Calculated properties

With DFT-r2SCAN, we obtain for Cu2O (Pn-3m) (at 4 GPa) a volume per atom of 12 A^3/atom. Measurements on Cu2O (Pn-3m) at ambient pressure find a volume of 12.97 Å³/atom (diffraction).